DFT results

Rb2CaCl4 (I4/mmm) / vdW-DF-cx / Debye characteristic temperature from elastic data: 219.1 K
RuMgO4 (P2/c) / r2SCAN+rVV10 / mean atomic volume: 10.5 A^3/atom
Mn2FeGe3 (Cmmm) / PBEsol / net magnetization: 0.87 μ_B/atom
Ag2Au (Immm) / r2SCAN / density of states within about 0.2 eV of the Fermi energy: 0.258 states/eV per atom / avg. Fermi velocity vF: 11.94 10⁵ m/s / unscreened plasma energy averaged over polarisation directions: 8.262 eV / mean ρ0 × λ over crystal directions: 9.893 10⁻¹⁶ Ω m²
In6PBi4Sb (P3m1) / MS1 / theoretical Eg: 0.00 eV
MgZn3O4 (R3m) / PET-MAD-S 1.6 (machine-learned potential) / mean atomic volume: 11.8 A^3/atom
Al2PdIr2FeTi2 (P-4m2), (001) plane strained biaxially by -1% / SevenNet-l3i5 (machine-learned potential) (remark: without LO-TO splitting) / highest Γ-point phonon frequency: 308 cm-1
InCu4Au (P3m1) / PBEsol (remark: doubtful) / density of states within about 0.2 eV of the Fermi energy: 0.278 states/eV per atom
AlNiCrTi (F-43m), -1.2% uniaxial deformation along [001] / HSE06 / lowest zone-centre optic mode frequency (negative when imaginary): 146.5 cm-1
Al6Ti3Zr2Hf (C2/m) / WC / density of states within about 0.4 eV of the Fermi energy: 0.818 states/eV per atom
Cu3N (P6322) / r2SCAN / mean atomic volume: 10.8 A^3/atom [measured: Cu3N (Pm-3m): volume 13.87 Å³/atom (diffraction)]
NbAu2 (P6/mmm), at 4 GPa / HSE06 / lowest zone-centre optic mode frequency (negative when imaginary): 55.90 cm-1